Compound & Space group & System & Theory & Result & observed \\
\hline
monoclinic Sb(OH)F$_2$ & Cc, #9 & - & r2SCAN meta-GGA & calculated E$_g$ 4.41 eV & - \\
cubic PaOs$_3$ & Pm$\bar{3}$m, #221 & - & DFT (PBEsol) & ΔH$_f$ -0.10 eV atom⁻¹ & - \\
rhombohedral AgGe$_2$SbTe$_4$ & R3m, #160 & - & r2SCAN+rVV10 & ΔH$_f$ -0.06 eV atom⁻¹ & - \\
monoclinic Rb$_2$Ba$_2$CeO$_5$ & C2, #5 & - & DD-r2SCANH with spin-orbit coupling & calculated E$_g$ 5.17 eV & - \\
monoclinic SnWO$_4$ & P2/c, #13 & - & HSE06 hybrid DFT & ΔH$_f$ -1.81 eV atom⁻¹ & SnWO4 (phase not stated): formation enthalpy = -1163 kJ/mol (298 K) \\
rhombohedral NdZnPO & R$\bar{3}$m, #166 & temperature: 600, doping: 20 & r2SCAN meta-GGA & p-type S²σ along the best axis normalized to the polycrystalline value 1.49 & - \\
Dion–Jacobson layered perovskite RbBiNb$_2$O$_7$ & - & - & HSE06 hybrid DFT & ΔH$_f$ -2.34 eV atom⁻¹ & - \\
monoclinic Ca(SCN)$_2$ & C2/m, #12 & - & r2SCAN+rVV10 & calculated direct band gap 3.43 eV & - \\
Au4Pb & I4/m & - & r2SCAN meta-GGA & volumetric mass density 16.63 g/cm^3; decomposition energy (negative if stable) 85 meV per atom; density of states at the Fermi energy 0.36 per eV per atom & - \\
tetragonal SrB$_2$S$_4$ & I422, #97 & temperature: 300 & Boltzmann equation in r2SCAN+rVV10 & isotropic average of the lattice thermal conductivity tensor at 300 K (Boltzmann transport, r2SCAN meta-GGA) 10.55 W m-1 K-1 & - \\
RuAsP & P2/m & - & r2SCAN meta-GGA & mean effective mass m* of the heavier charge carrier 0.72 m₀ & - \\
LiMgInTeO6 & R3 & - & r2SCAN meta-GGA & electron effective mass 0.40 m₀ & - \\
tetragonal HfZrAu & I4mm, #107 & - & r2SCAN meta-GGA & volumetric mass density 12.45 g/cm^3; decomposition energy (negative if stable) -5 meV per atom; cohesive energy 5.62 eV atom⁻¹; density of states at the Fermi energy 0.37 per eV per atom & - \\
hexagonal RbHg(CO$_3$)F & P$\bar{6}$, #174 & - & HSE06 hybrid DFT & calculated direct band gap 4.52 eV & - \\
NaGaSnO4 & Pmmn & temperature: 300, mass of: Na, mass: 39.1 & Boltzmann equation in PET-MAD, on a structure that the potential relaxed and DFT didn't, with Na's mass set to 39.1 & off-diagonal share of the phonon thermal conductivity at 300 K (BTE, machine-learned force field, mass of one atomic species changed) 11 %; four-phonon scattering fraction for heat-carrying phonons at 300 K (BTE, MLIP, one element's mass changed) 5 %; Λ$_{50}$ at 300 K (phonon BTE, MLIP, mass of one element changed) 12.3 nm & - \\
monoclinic Li$_7$Cr$_2$O$_6$F$_3$ & C2/m, #12 & - & r2SCAN+U & volumetric mass density 3.42 g/cm^3; decomposition energy (negative if stable) 15 meV per atom & - \\
tetragonal GaHF$_2$ & I4mm, #107 & - & HSE06+D3 & mean atomic volume 14.3 Å3/atom & - \\
h-BN & P6$_3$/mmc, #194 & - & r2SCAN, of the electrons alone & n$_{max}$ − n$_{min}$ 0.466; refraction index 1.969 & size of the birefringence = 0.9 (hexagonal layered (hBN), single crystal, at 250 nm, optically negative, imaging spectroscopic ellipsometry), refractive index = 1.8 (hexagonal) \\
MgGa2N2 & P63/mmc & - & a calculation of effective masses (r2SCAN on HSE06's structure, without spin-orbit coupling) & r²SCAN mean hole effective mass m$_h$* 0.50 m₀; conduction-band density of states effective mass 1.03 m₀; lightest principal electron mass 0.45 m₀; effective electron mass m$_n$* in the direction of largest mass 0.49 m₀; energy separation to the next conduction band at the CBM 0.95 eV; m*$_{DOS}$,h 2.19 m₀ & - \\
monoclinic SbNTeO$_7$ & C2, #5 & - & r2SCAN+D4 & mean atomic volume 14.2 Å3/atom & - \\
beta-HgS & - & - & r2SCAN+rVV10 & calculated E$_g$ 0.00 eV & HgS (F-43m): optical gap = 0.54 eV (film, absorption edge from transmission and reflection) \\
cubic Ni$_2$H & Pn$\bar{3}$m, #224 & - & r2SCAN meta-GGA & frequency of the highest optical mode at q = 0 neglecting LO–TO splitting 1372 1/cm; minimum optical vibrational frequency 138 1/cm; in-phase vibration frequency of H and its periodic replicas 1348 1/cm & - \\
tetragonal SrCa$_3$Pt & I4mm, #107 & - & r2SCAN, from the optical spectrum & free-carrier plasma frequency ω$_p$ 2.21 eV & - \\
monoclinic RuPSe & P2$_1$/c, #14 & - & HSE06 hybrid DFT & calculated direct band gap 1.49 eV & - \\